Simulation summary

CaGe<sub>2</sub>Te<sub>3</sub> (space group Immm) by TASK (remark: doubtful) → harmonic mean of the directional hole effective masses 0.146 m0
Ni<sub>5</sub>SnAs<sub>2</sub> (space group Immm) by HSE → D(E) averaged from about 0.2 eV below to about 0.2 eV above E<sub>F</sub> 0.408 states/eV per atom
WGe2 (space group I4/mmm) by GGA-PBEsol → D(E) averaged from about 0.2 eV below to about 0.2 eV above E<sub>F</sub> 0.284 states/eV per atom, average Fermi velocity 4.633 10⁵ m/s, total energy with respect to the P6222 structure -87.67 meV atom⁻¹
MgAuP (space group P6<sub>3</sub>/mmc) by v2-sregTM → calculated energy gap 0.00 eV
PdPt2Al (space group P4/mmm) by WC (remark: doubtful: it includes the strain energy of another functional's geometry) → heat of formation -0.69 eV atom⁻¹
TiHfN<sub>2</sub> (space group R-3m), at 8 GPa by r²SCAN → average volume per atom 10.3 A^3/atom
PbGeSi<sub>4</sub>N<sub>8</sub> (space group I-4) by r²SCAN (remark: doubtful: two programs disagree under PBEsol) → heat of formation -0.61 eV atom⁻¹
HfZr<sub>3</sub>O<sub>8</sub> (space group P1), +1.5% biaxial strain in the (001) plane, other dimensions held by r²SCAN+rVV10 → harmonic mean of the directional hole effective masses 1.836 m0
PtHgF6 (platinum mercury fluoride) (space group R-3, No. 148), -0.8% uniaxial strain along [0001] by r²SCAN → strain energy 0.084 meV atom⁻¹, uniaxial stress (tension positive) -0.233 GPa
ZrSiS (space group P4/nmm), -3% biaxial strain in the (110) plane, other dimensions held by r²SCAN → lowest zone-centre optic mode frequency (negative when imaginary) 139.7 cm⁻¹
In4BP5 (space group I-4m2) by r²SCAN → C13 59.43 GPa, C33 129.8 GPa, C44 36.94 GPa, Voigt-Reuss-Hill Poisson ratio ν<sub>VRH</sub> 0.303, Vickers hardness predicted by an empirical model 5.277 GPa, polycrystalline longitudinal sound velocity 5.184 km s⁻¹
PdNiSi2 (space group P21/m), at 6 GPa by LDA → calculated energy gap 0.00 eV
MnRh2Si (space group Fm-3m) by SevenNet-0 (machine-learned potential) → bulk modulus B 225 GPa
L10 NiFe (space group P4/mmm) by LDA → average volume per atom 10.3 A^3/atom [experiment: volume = 11.49 Å³/atom (diffraction)]
V2Ta3Si4 (space group P21/c) by r²SCAN+SOC → D(E) averaged from about 0.4 eV below to about 0.4 eV above E<sub>F</sub> 0.593 states/eV per atom
SrCaMgAl<sub>7</sub> (space group P-4m2), at 8 GPa by r²SCAN → average volume per atom 19.8 A^3/atom